TiNbN2 (space group P-6m2, #187), +1% uniaxial strain along [0001] by optB88-vdW -> calculated bandgap energy 0.00 eV
Nb4VN5 (space group C2/m, #12) by GGA-PBE (remark: not the ground state) -> calculated bandgap energy 0.00 eV
titanium trisulphide (TiS3) (space group P2_1/m, #11), on the lattice of HfS3 by r²SCAN+D3(BJ) -> avg. NN distance rNN 2.257 angstrom, mean bond length between the Ti site and its 8 nearest neighbours 2.562 angstrom
PdCoGaAl (space group P4mm, #99) by GGA-PBEsol -> V/N 12.8 A^3/atom
T-lanthanum copper oxide (space group I4/mmm, #139) by MACE-MPA-0 (machine-learned potential) -> V/N 13.7 A^3/atom; vs measured: La2CuO4 (Cmce): volume = 13.63 Å³/atom (diffraction)
Ba2CaMnP3 (space group Cmce, #64) by GGA-PBE -> unit-cell edge length a 18.96 angstrom, b 6.532 angstrom, lattice parameter c 12.56 angstrom
Mn4Hg3Pd (space group Im-3m, #229) by AM05 (remark: doubtful: it includes the strain energy of another functional's geometry) -> E_form 0.23 eV atom⁻¹
Ba2HfZrAs4 (space group P4mm, #99) by MACE-MPA-0 (machine-learned potential) -> min. optical phonon freq. at Γ (imag. as negative) 39.13 cm-1
VPtTe4 (space group P2/m), +1.5% uniaxial strain along [001], other dimensions held by PBE+D3(BJ) -> avg. NN distance rNN 2.701 angstrom, shortest Te nearest-neighbour distance 2.684 angstrom, maximum distance from Te to its first-shell neighbors 2.750 angstrom
ordered Ta0.5Nb0.5N (space group Pmm2, #25) by DFT-LDA (remark: doubtful: it includes the strain energy of another functional's geometry) -> E_form -1.56 eV atom⁻¹
Sb2S3, sheet, -1.6% uniaxial strain along a shortest lattice vector by PBE+D4 -> calculated smallest valence-to-conduction band gap at the same k-point 1.033 eV
stannic selenide (SnSe2), ultrathin sheet by GGA-PBEsol -> unit-cell edge length a 3.798 angstrom, avg. NN distance rNN 2.707 angstrom, vertical height h between the lowest and highest atoms 3.173 angstrom, shortest Sn nearest-neighbour distance 2.707 angstrom, maximum distance from Sn to its first-shell neighbors 2.707 angstrom